With DFT (r2SCAN), we obtain for Pd$_3$PtZn (No. 15) a color coordinate L* of 84, an a* coordinate in CIELAB color space of 0.00, a colour coordinate b* of 4 and a chroma C* of 4. Calculations on Ba$_2$Bi$_3$ (No. 71) with r²SCAN+rVV10 yield a barium electric field gradient (V$_{zz}$) of 3.01 ×10²¹ V/m², a barium electric field gradient (EFG) asymmetry parameter of 0.23, a modulus of the barium nuclear quadrupole coupling e²Qq/h of 17.2 MHz and a highest nuclear quadrupole resonance frequency of barium of 8.68 MHz. With DFT (r2SCAN), we obtain for ordered Cu$_3$Sn$_{0.5}$Si$_{0.5}$ (No. 25) an avg. Im ε$_{inter}$ for λ from 800 to 2500 nm of 23. Calculations on Na$_5$Ti$_2$Si$_2$O$_9$(PO$_4$) (No. 2) with DFT (r2SCAN) yield an elastic constant C$_{44}$ of 51.7 GPa, an elastic constant C$_{55}$ of 39.3 GPa, an elastic constant C$_{66}$ of 61.8 GPa, an elastic constant C$_{14}$ of 4.5 GPa, an elastic constant C$_{15}$ of 4.8 GPa and an elastic constant C$_{16}$ of -4.6 GPa. Calculations on BiTa(P$_2$O$_7$)$_2$ (No. 14) with r²SCAN shifted to the HSE06 gap yield a n (E ∥ b, λ = 589 nm) of 1.70, a refractive index n for 589 nm light polarised at 27° to the c axis of 1.70 and a real part of the refractive index at 589 nm with the electric field 26° off the a axis of 1.74. With DFT (r2SCAN), we obtain for LaTi$_2$Al$_{20}$ (No. 227) an average volume per atom of 17 Å^3/atom. As measured, it has a volume of 17.52 Å³/atom (298 K, diffraction). Calculations on CsSrScBr$_6$ (No. 163) with r²SCAN+SOC yield a SOC-induced valence-band spin splitting of 0.00 meV, a VB spin-splitting coefficient α of 0.00 eV Å, a magnitude of the conduction-band spin splitting of 0.00 meV and a k-linear conduction-band spin-splitting coefficient of 0.00 eV Å. With DFT (r2SCAN), we obtain for LaFeAl$_{11}$ (No. 12) a La-5d N(E$_F$) per eV per La atom of 0.55, a La-4f N(E$_F$) per eV per La atom of 0.14, a Fe-3d N(E$_F$) per eV per Fe atom of 0.94 and an Al-3p N(E$_F$) per eV per Al atom of 0.21. With DFT (r2SCAN), we obtain for Bi$_2$PaMoO$_8$ (No. 65) an electron effective mass for density of states calculations of 0.77 m₀, an effective conduction band density of states (300 K) of 1.7e+19 cm⁻³, an energy separation to the next conduction band of the same spin of 0.28 eV, an effective mass of a hole (m*$_h$) of 1.7 m₀, a DOS effective mass m*$_{DOS}$ (holes) of 3.8 m₀ and an effective DOS N$_v$ (T = 300 K) of 1.8e+20 cm⁻³. With DFT (r2SCAN), we obtain for BaY4Ag5 (P4/mmm) an interband contribution to ε$_2$ at 0.5 eV of 88, an interband contribution to ε$_2$ at 0.75 eV of 41, an interband contribution to ε$_2$ at 1 eV of 19, an interband contribution to ε$_2$ at 1.25 eV of 12, an interband contribution to ε$_2$ at 1.5 eV of 5.7 and an interband contribution to ε$_2$ at 2 eV of 6.1. Calculations on chalcopyrite MgSiP$_2$ with hybrid DFT (HSE06) yield a computed E$_{gap}$ of 2.0 eV. Experimentally, it has a band gap of 2.03 eV (chalcopyrite). With r²SCAN+rVV10, we obtain for ZrTaTe$_4$ (No. 12) a reflectance at a wavelength of 450 nm of 29 %, a reflectance at a wavelength of 550 nm of 29 %, a reflectance at a wavelength of 633 nm of 37 % and a reflectance at a wavelength of 650 nm of 39 %.